DFT results

PBE gives Pb2SSe (Pmm2) (-0.5% uniaxial strain along [010]) a cell parameter a of 4.325 Å, a lattice parameter b of 6.083 Å, a c-axis lattice parameter of 4.359 Å, a ρ_calc of 7.608 g/cm^3, an average nearest-neighbor distance ⟨dNN⟩ of 2.981 Å and a shortest S nearest-neighbour distance of 2.924 Å.
In experiments on W0.5Mo0.5Se2 (monolayer, P63/mmc), the optical gap is 1.63 eV (monolayer, 12 K, photoluminescence). PBE0 gives ordered W0.5Mo0.5Se2 (Pmmn) (under uniaxial strain of -1.5% in the [001] direction) a calculated E_gap of 2.00 eV.
HSE06 gives Zr2HfSiO8 (I-4m2) (using the Zr2TiSiO8 cell parameters) a calculated E_gap of 6.12 eV.
r2SCAN gives ordered SnGe0.5Si1.5N4 (Pm) (under uniaxial strain of -2.4% in the [001] direction) an atomic volume of 12.2 A^3/atom.
HSE06@PBE gives Ba2HfO4 (I4/mmm) (under uniaxial strain of -1% in the [001] direction) a calculated E_gap of 4.99 eV.
r2SCAN+D3(BJ)-ATM predicts that Mo3TaS8 (P-6m2) (remark: doubtful: it includes the strain energy of another functional's geometry) has a formation energy per atom of -1.10 eV per atom.
PBEsol predicts that TiSiN2O (Cm) has an effective mass of electrons of 1.72 m0.
PBEsol gives Ba2La2MnO6 (I4/mmm) (-1% uniaxial strain along [110]) a largest atomic spin magnetic moment of 3.445 Bohr magnetons, a strain energy per atom of 0.761 meV atom⁻¹ and a σ_uniaxial (tensile > 0) of -1.380 GPa.
PBEsol gives L12 TiPt3 (using the VPt3 cell parameters) a single-crystal elastic constant C44 of 172.4 GPa, a Poisson's ratio (Voigt–Reuss–Hill average) of 0.303, an aggregate compressional wave velocity VP of 5.151 km/s, a polycrystalline shear wave velocity of 2.737 km/s and a ΘD (elastic) of 373.7 K.
HSE06 predicts that BiAsSe2Te (R3m) has a calculated E_gap of 0.76 eV.
PBE predicts that Ca3SiGe5 (R3) (-2.4% biaxial strain in the (0001) plane, other dimensions held) has a calculated E_gap of 0.00 eV.
PET-OMAD-S (machine-learned potential) predicts that Hf2ZrMoN4 (P-6m2) (P-6m2 ordered phase, 0% dissimilar pairs) has an atomic volume of 11.4 A^3/atom.
PET-MAD-S 1.6 (machine-learned potential) gives ordered In0.5Ga0.25Al0.25Sb (P3m1) ((0001) plane strained biaxially by +2.4%) a strain energy per atom of 11.40 meV atom⁻¹ and a mean in-plane normal stress in the tension-positive convention of 2.293 GPa.
WC predicts that TiRu2Al (Fm-3m) (using the TiNi2Al cell parameters) has a density of states within about 0.2 eV of the Fermi energy of 0.798 states/eV per atom and a mean Fermi velocity ⟨vF⟩ of 3.678 10⁵ m/s.
PW91 predicts that WReS4 (P-6m2) (external pressure of 3 GPa) has a calculated E_gap of 0.00 eV.
PBE predicts that spinel MnIn2O4 ((001) plane strained biaxially by +1.5%) has a ρ_calc of 6.023 g/cm^3, an average nearest-neighbor distance ⟨dNN⟩ of 2.134 Å, a shortest In nearest-neighbour distance of 2.202 Å, a longest In bond length in the first coordination shell of 2.232 Å and an out-of-plane strain normal to (001) of -1.723 %.
HSEsol gives Cu2CdSnO4 (P-3m1) a calculated E_gap of 0.00 eV.
PBE predicts that ordered Mo0.5W0.5N (P-6m2) ((0001) plane strained biaxially by +2%) has a density of states within about 0.2 eV of the Fermi energy of 0.544 states/eV per atom.
GW (G0W0 from PBE) gives ordered Sn0.5Ge0.5Se (Pmc21) a calculated direct band gap of 1.187 eV.
PBE gives AuPS4 (I-4) a Hill-averaged shear modulus GH of 11.99 GPa, a Hill Young's modulus EH of 30.72 GPa, a single-crystal elastic constant C11 of 50.80 GPa, a single-crystal elastic constant C12 of 0.78 GPa, a single-crystal elastic constant C13 of 21.43 GPa and a single-crystal elastic constant C33 of 24.07 GPa.
PBE predicts that SrMg2Bi2 (P-3m1) has a ρ_calc of 5.633 g/cm^3, an average nearest-neighbor distance ⟨dNN⟩ of 3.064 Å, a cell parameter a of 4.850 Å, a c-axis lattice parameter of 8.021 Å and an average nearest-neighbor distance at the 6-coordinate Sr site of 3.458 Å.
LDA predicts that Sc3In2Ga3 (P-6m2) (under uniaxial strain of +1% in the [0001] direction) has a cell parameter a of 6.289 Å, a c-axis lattice parameter of 4.626 Å, a ρ_calc of 6.012 g/cm^3, an average nearest-neighbor distance ⟨dNN⟩ of 2.873 Å, a shortest In nearest-neighbour distance of 2.958 Å and a longest In bond length in the first coordination shell of 3.152 Å.
PET-OMat-S (machine-learned potential) gives CeZn5 (P6/mmm) ((11-20) plane strained biaxially by +1.2%) a strain energy per atom of 2.031 meV atom⁻¹ and a mean in-plane normal stress in the tension-positive convention of 1.475 GPa.
PBE gives ZrMoSe8 (P422) an atomic volume of 23.3 A^3/atom.
PBE gives TaAg (Cmmm) a density of states within about 0.2 eV of the Fermi energy of 0.685 states/eV per atom and a mean Fermi velocity ⟨vF⟩ of 5.596 10⁵ m/s.
PBE predicts that Ba2NbSnO6 (Pmm2) has a ρ_calc of 6.449 g/cm^3, an average nearest-neighbor distance ⟨dNN⟩ of 2.205 Å, a cell parameter a of 4.195 Å, a lattice parameter b of 8.467 Å, a c-axis lattice parameter of 4.221 Å and an average nearest-neighbor distance at the 5-coordinate Nb site of 2.021 Å.
PBE+U gives CdCoO2 (Pmc21) (ferromagnetic (001) planes stacked antiferromagnetically) a net magnetization of 0.00 μB/atom.
HSE06@PBE gives MgSiAs2O8 (Amm2) (under uniaxial strain of +1% in the [010] direction) a calculated E_gap of 4.11 eV.
PET-OMat-S (machine-learned potential) predicts that Ag3Cu3Bi2 (Pmm2) (remark: without LO-TO splitting) has a highest Γ-point phonon frequency of 175 cm⁻¹.
PBE gives L12 TiCo3 (Pm-3m) a density of states within about 0.2 eV of the Fermi energy of 1.367 states/eV per atom and a mean Fermi velocity ⟨vF⟩ of 2.267 10⁵ m/s.
PET-MAD-S 1.6 (machine-learned potential) predicts that a two-dimensional (2D) nanosheet of germanium diselenide (+0.8% in-plane biaxial strain) has a lowest zone-center optical phonon frequency (negative if imaginary) of 83.37 cm⁻¹.
PBEsol gives LuInGa2O6 (P-3m1) an ε(0) of 15.7.